At the Stillinger-Weber (force field) level, Hg5S2Se3 (R3m) shows an average volume per atom of 26.9 Å³ per atom.
According to rVV10, ZrTiSnSe6 (P3m1) (+0.5% uniaxial strain along [0001]) has an average volume per atom of 25.4 Å³ per atom.
According to DFT (PBEsol), tungsten silicide (WSi) (P4/nmm) (+1% uniaxial deformation along [100]) has an average volume per atom of 14.0 Å³ per atom.
At the AM05 level, scandium barium tantalum oxide (ScBa2TaO6) (Amm2) shows an average volume per atom of 13.9 Å³ per atom.
According to AM05, La2Pt2SbP (P3m1) has an average volume per atom of 22.7 Å³ per atom.
According to PET-MAD-S 1.6 (machine-learned potential), SrPbF6 (strontium hexafluoroplumbate) (Fm-3m) has an average volume per atom of 22.5 Å³ per atom. In experiments on SrPbF6 (P42/mmc), the volume is 15.20 Å³/atom (diffraction).
At the EAM (force field) level, intermetallic Pt4AgTiCu4 (Pmmm) (-4.5% equibiaxial strain in (100)) (remark: doubtful: it relaxed to a cell whose proportions differ from the given one's by over 8%) shows an average volume per atom of 13.3 Å³ per atom.
At the MACE-MPA-0 (machine-learned potential) level, orthorhombic tungsten diphosphide (-1% equibiaxial strain in (100)) shows an average volume per atom of 14.4 Å³ per atom. Experiment gives unstrained WP2 (Cmc21) a volume of 14.64 Å³/atom (diffraction).
At the hybrid DFT (HSE06) level, indium aluminum gallium selenide (In2AlGaSe4) (Cm) shows an average volume per atom of 28.3 Å³ per atom.
According to EAM (force field), intermetallic MgFePt2 (P4/mmm) (-0.5% equibiaxial strain in (001)) (remark: doubtful: it relaxed to a cell whose proportions differ from the given one's by over 8%) has an average volume per atom of 15.0 Å³ per atom.
At the DFT (PBEsol) level, GaO (gallium monoxide) (Immm) shows an average volume per atom of 13.4 Å³ per atom.
According to SevenNet-0 (machine-learned potential), intermetallic Ni3CuAl4 (P4/mmm) has an average volume per atom of 12.4 Å³ per atom.